Simulation summary

crystal & space group & case & experiment & theory & remark & result \\
\hline
α-MnTe & P6$_{3}$/mmc, no. 194 & - & ordered moment = 4.8 μB (hexagonal NiAs type, for Mn, neutron diffraction) & HSE & - & maximum site-projected spin moment 4.396 Bohr magnetons \\
BiPSTe2 & R3m & - & - & LDA & doubtful: the gap is so narrow that the bands may be crossed or inverted & calculated direct band gap 0.100 eV \\
rhombohedral GaAl$_{3}$O$_{6}$ & R$\bar{3}$, no. 148 & uniaxially strained by +1.5% along [0001] & - & GGA-PBEsol & - & average lateral strain -0.202 % \\
WNbS2Se2 & P3m1 & - & - & GFN1-xTB (tight binding) & - & average DOS within approximately ±0.2 eV of the Fermi level 0.770 states/eV per atom; elastic stiffness constant C$_{11}$ 139.0 GPa; elastic stiffness constant C$_{12}$ 34.16 GPa; elastic stiffness constant C$_{13}$ 16.19 GPa; elastic stiffness constant C$_{33}$ 93.30 GPa; elastic stiffness constant C$_{44}$ -2.87 GPa \\
trigonal Ge$_{2}$SbScTe$_{5}$ & P3m1, no. 156 & - & - & rVV10 & - & a 4.268 Å; lattice parameter c 17.19 Å; crystallographic density D$_{x}$ 5.817 g/cm3; average nearest-neighbor distance 2.951 Å; shortest Te–X distance (X in the first shell) 2.916 Å; maximum first-shell Te–neighbour separation r$_{max}$ 3.162 Å \\
monoclinic CaSn$_{2}$CdO$_{4}$ & Pm, no. 6 & - & - & LDA & - & V/N 17.4 Å³/atom \\
monoclinic Sc$_{2}$GeSiO$_{7}$ & Cm, no. 8 & +1.6% biaxial strain in (001), no Poisson relaxation & - & rigid-ion Morse (force field) & - & strain energy 6.500 meV/atom; average in-plane stress (σ$_{xx}$ + σ$_{yy}$)/2 (tensile > 0) 5.146 GPa \\
orthorhombic TaNbAsP & Imm2, no. 44 & uniaxially strained by -1% along [100] & - & PET-OMat-S (machine-learned potential) & - & strain energy 1.184 meV/atom; applied uniaxial stress (σ > 0 for tension) -2.152 GPa \\
hexagonal SiGe & P$\bar{6}$m2, no. 187 & - & - & GGA-PBE & - & a 3.946 Å; lattice parameter c 6.508 Å; crystallographic density D$_{x}$ 3.811 g/cm3; average nearest-neighbor distance 2.400 Å \\
InVNAs & P3m1 & - & - & PET-OMat-S (machine-learned potential) & - & ΔE$_{f}$ -0.20 eV/atom \\
Pd4GeSn & P-6m2 & at 7.5 GPa & - & PET-MAD-S 1.6 (machine-learned potential) & - & V/N 15.2 Å³/atom \\
trigonal MoPtS$_{4}$ & P$\bar{3}$m1, no. 164 & - & - & PBE+D3(BJ) & - & average DOS within approximately ±0.4 eV of the Fermi level 0.349 states/eV per atom \\